Simulation summary

## NiAs-type IrSn, (0001) biaxial strain, ε = +1.6%
DFT-PBEsol results
unit-cell parameter a: 4.044 Å
lattice constant c: 5.520 Å
mass density: 13.21 g/cm3
mean nearest-neighbour distance: 2.712 Å
shortest Ir–neighbor distance in the first coordination shell: 2.712 Å
longest Ir bond length in the first coordination shell: 2.760 Å
lab value: unstrained IrSn (NiAs type, P63/mmc): a = 3.988, c = 5.567 Å (298 K)

## β-HgS, at a pressure of 1 GPa
DFT-PBEsol results
unit-cell parameter a: 5.858 Å
mass density: 7.689 g/cm3
mean nearest-neighbour distance: 2.536 Å
shortest Hg–neighbor distance in the first coordination shell: 2.536 Å
longest Hg bond length in the first coordination shell: 2.536 Å
dilatation ΔV/V: -1.583 %
lab value: HgS (β (black), F-43m) at ambient pressure: density 7.73 g/cm³ (powder); HgS (β, F-43m) at ambient pressure: a = 5.852 Å

## B1 RbF
DFT-PBEsol results
unit-cell parameter a: 5.609 Å
mass density: 3.933 g/cm3
mean nearest-neighbour distance: 2.804 Å
mean interatomic distance between fluorine and its 6 nearest neighbouring atoms: 2.804 Å
lab value: a = 5.651 Å (rock-salt), density 3.8665 g/cm³ (NaCl structure)

## MgCdTe2 (P-4m2)
DFT-PBEsol results
unit-cell parameter a: 4.583 Å
lattice constant c: 6.437 Å
mass density: 4.814 g/cm3
mean nearest-neighbour distance: 2.793 Å

## BaAlGeH (P3m1, No. 156)
DFT-PBEsol results
unit-cell parameter a: 4.330 Å
lattice constant c: 5.103 Å
mass density: 4.770 g/cm3
mean nearest-neighbour distance: 2.148 Å
shortest H–neighbor distance in the first coordination shell: 1.741 Å
longest H bond length in the first coordination shell: 1.741 Å
lab value: a = 4.345 Å (powder diffraction)

## Ga2AlBN4 (P-42m), +1.5% biaxial strain in the (001) plane
DFT-PBEsol results
unit-cell parameter a: 4.317 Å
lattice constant c: 4.175 Å
mass density: 4.979 g/cm3
mean nearest-neighbour distance: 1.750 Å
shortest Al–neighbor distance in the first coordination shell: 1.899 Å
longest Al bond length in the first coordination shell: 1.899 Å

## 6H-SiC (P63mc), +2.4% biaxial strain in the (11-20) plane
DFT-PBEsol results
unit-cell parameter a: 3.131 Å
lattice constant c: 15.48 Å
mass density: 3.089 g/cm3
mean nearest-neighbour distance: 1.901 Å
shortest Si–neighbor distance in the first coordination shell: 1.901 Å
longest Si bond length in the first coordination shell: 1.934 Å
lab value: unstrained SiC (6H, P63mc): density 3210 kg/m³ (300 K); unstrained SiC (wurtzite, 6-layer polytype, P63mc): a = 3.08 Å (listed c/a implies six-layer (6H) cell)

## rock-salt NaF (Fm-3m)
DFT-PBEsol results
unit-cell parameter a: 4.645 Å
mass density: 2.782 g/cm3
mean nearest-neighbour distance: 2.323 Å
mean interatomic distance between sodium and its 6 nearest neighbouring atoms: 2.323 Å
lab value: a = 4.634 Å (fcc, 299 K), density 2.78 g/cm³ (villiaumite)